Computed values

| Formula | Symmetry | System | Theory | Result | measured |
|---|---|---|---|---|---|
| NiZn3 | I4/mmm, No. 139 | - | r2SCAN meta-GGA | shear modulus of elasticity 37 GPa; Young's modulus E 101 GPa | - |
| WMn2B4 | Immm, No. 71 | - | r2SCAN meta-GGA | atomic volume 9 Å³ per atom | - |
| KLiZnS2 | I-4m2, No. 119 | - | AFQMC on cohesion (with the RPA's size correction) | cohesive energy from auxiliary-field quantum Monte Carlo 3.31 eV atom⁻¹; relative correlation contribution to the cohesive energy 34 % | - |
| LiSb3O4Cl2 | Amm2, No. 38 | - | the RPA on formation and cohesion (on r2SCAN's orbitals) | RPA cohesive energy 3.68 eV atom⁻¹; RPA formation energy -1.50 eV atom⁻¹ | - |
| K2S3 | Cmc21, No. 36 | - | r2SCAN meta-GGA | calculated energy band gap 1.6 eV | - |
| Y2TiSnO7 | Imma, No. 74 | - | r2SCAN+rVV10 | shear modulus of elasticity 107 GPa; Young's modulus E 273 GPa | - |
| K3As | P63/mmc, No. 194 | - | r2SCAN+rVV10 | formation energy per atom -0.5 eV atom⁻¹ | formation enthalpy -190 kJ/mol (298 K, thermochemical tables) |
| SrIr2Si2 | I4/mmm, No. 139 | no spin | r2SCAN meta-GGA | shear modulus of elasticity 91.4 GPa; Young's modulus E 216 GPa | - |
| Sr2CuNiN2 | P21/c, No. 14 | - | r2SCAN meta-GGA | formation energy per atom -0.6 eV atom⁻¹ | - |
| LaNi | Cmcm, No. 63 | no spin | r2SCAN meta-GGA | atomic volume 23 Å³ per atom | - |
| TiCo6Ge6 | P6/mmm, No. 191 | - | r2SCAN meta-GGA | calculated energy band gap 0.0 eV | - |
| Li4WO5 | I4, No. 79 | - | r2SCAN meta-GGA | bulk modulus B_0 77 GPa | - |